compound; space group; system; method; remark; result; expt.
ordered Sn0.2Si0.8C; I-4m2, No. 119; pressurized to 15 GPa; PBEsol; without LO-TO splitting; highest Γ-point phonon frequency 940 cm-1; -
NaCrO2; C2/m, No. 12; (001) biaxial strain, ε = +3%; PBE+U; -; highest spin moment of any atom 2.845 Bohr magnetons; -
CuInCl4; R-3m, No. 166; -; PBE+D3(BJ); -; mean atomic volume 22.7 Å3/atom; -
ZrSiC2; P63mc, No. 186; -; PET-OMat-S+D3(BJ) (machine-learned potential); -; "GH 48.00 GPa; Young's modulus (Voigt–Reuss–Hill average) 130.9 GPa; elastic stiffness coefficient c11 255.9 GPa; elastic stiffness coefficient c12 104.2 GPa; elastic stiffness coefficient c13 95.91 GPa; elastic stiffness coefficient c33 339.9 GPa"; -
CdTe; P63/mmc, No. 194; -; PBE; -; "transverse wave speed cT in a polycrystalline solid 1.044 km s⁻¹; Debye temperature derived from elastic moduli 114.8 K"; "CdTe (F-43m): Debye temperature = 160 K (calorimetric, limit T to 0 K); CdTe (zincblende, F-43m): transverse speed of sound = 1.7 km/s (300 K)"
YInN2; P3m1; -; RPBE; -; lowest zone-centre optic mode frequency (negative when imaginary) 99.37 cm-1; -
cubic BaTiO3; Pm-3m; -; WC; -; me* 0.54 m0; BaTiO3 (P4mm): electron mass = 6.5 m_e (n-type)
BiSbTe2; P3m1, No. 156; uniaxial strain ∥ [1-100]: +1.2%; PBE+D3(BJ); -; "unit-cell parameter a 4.329 Å; lattice parameter c 24.64 Å; crystallographic density Dx 7.356 g cm⁻³; avg. NN distance rNN 3.052 Å; shortest Bi–neighbor distance in the first coordination shell 2.994 Å; longest center-to-vertex distance in the Bi coordination polyhedron 3.272 Å"; -
rock-salt YSb; -; using the YBi cell parameters; PBEsol; -; density of states within about 0.2 eV of the Fermi energy 0.146 states/eV per atom; -
ordered Hf0.5Ti0.5GeSi; C2, No. 5; -; r2SCAN; -; calculated electronic band gap 0.00 eV; -
Pb3Sn2Se2Te3; I4mm, No. 107; uniaxial strain ∥ [110]: +1.5%; r2SCAN; -; me* 0.41 m0; -
VSnS2Se2; -; sheet; PBE; -; work function Φ 5.66 eV; -
HfZrO4; P21/m; -; PET-OMat-S (machine-learned potential); -; mean atomic volume 11.4 Å3/atom; -
Mg3Au; P63/mmc, No. 194; (0001) biaxial strain, ε = +0.8%; r²SCAN+D3(BJ); -; density of states within about 0.2 eV of the Fermi energy 0.294 states/eV per atom; -
Sr2HfRuO6; I4/m; +2% biaxial strain in the (100) plane; LAK; -; "density of states within about 0.2 eV of the Fermi energy 0.136 states/eV per atom; DOS spin polarization near EF -100 %; highest spin moment of any atom 1.483 Bohr magnetons"; -
2H-SnS2; P-3m1; -; PBE0; -; calculated electronic band gap 2.65 eV; band gap = 2.22 eV (hexagonal, 300 K)
Tl3PBr6; Fm-3m, No. 225; -; vdW-DF-cx; -; ΔEf -0.94 eV atom⁻¹; -
CoRu2; P-3m1, No. 164; using the CoAl2 cell parameters; PBEsol; -; magnetic moment 0.51 μB/atom; -
CuAsBr4; C2/m; -; PBE+D3(BJ); -; calculated electronic band gap 0.23 eV; -
In2Al5Sb7; I-4m2, No. 119; -; PBEsol; -; ΔEf -0.09 eV atom⁻¹; -
W3MoS6Se2; Imm2; -2% biaxial strain in the (010) plane; PBE+D3(BJ); -; "directionally averaged hole effective mass (harmonic mean) 0.828 m0; energy difference ΔE with respect to the unstrained lattice 13.38 meV atom⁻¹; ⟨σ∥⟩ (tension positive) -6.005 GPa"; -
AgInBr2; P-3m1, No. 164; (0001) biaxial strain, ε = +4.5%; B3LYP; -; calculated electronic band gap 2.60 eV; -
ordered In0.5Ga0.5N; P63mc, No. 186; pressurized to 8 GPa; PBEsol; -; calculated Eg^dir 0.400 eV; In0.5Ga0.5N (alloy, wurtzite, P63mc): band gap = 1.75 eV (film, 295 K, optical absorption)
CoPt2Ni9; P4/mmm, No. 123; -; EAM (force field); -; "GH 73.04 GPa; Young's modulus (Voigt–Reuss–Hill average) 195.3 GPa; elastic stiffness coefficient c11 255.9 GPa; elastic stiffness coefficient c12 173.2 GPa; elastic stiffness coefficient c13 172.6 GPa; elastic stiffness coefficient c33 248.0 GPa"; -
V2CN; R-3m; -; RPBE; -; mean atomic volume 9.1 Å3/atom; -
PbZn4SeTe4; R3m, No. 160; -; LDA; -; mean atomic volume 28.7 Å3/atom; -
RuCu2; I4/mmm, No. 139; -; SevenNet-0 (machine-learned potential); -; mean atomic volume 12.7 Å3/atom; -
InAl2As3; P3m1, No. 156; -; PBEsol; -; "crystallographic density Dx 4.434 g cm⁻³; avg. NN distance rNN 2.487 Å; unit-cell parameter a 4.099 Å; lattice parameter c 20.25 Å; average As-site bond length (4 nearest neighbors) 2.519 Å"; -
ordered AlAs0.5P0.5; P-4m2, No. 115; using the Ga2AsP cell parameters; PBEsol; without LO-TO splitting; highest Γ-point phonon frequency 411 cm-1; -
TaNb2CN2; P3m1, No. 156; ε_biax = +1.5% in the (0001) plane, all other strains zero; PBEsol; -; calculated electronic band gap 0.00 eV; -
tetragonal WSi2; -; uniaxial strain ∥ [110]: +2.4%; PET-OMAD-S (machine-learned potential); -; "energy difference ΔE with respect to the unstrained lattice 9.524 meV atom⁻¹; longitudinal stress in uniaxial tension (+) or compression (−) 9.320 GPa"; -
CoPt3Si8; R-3m, No. 166; -; PBE; -; mean atomic volume 15.4 Å3/atom; -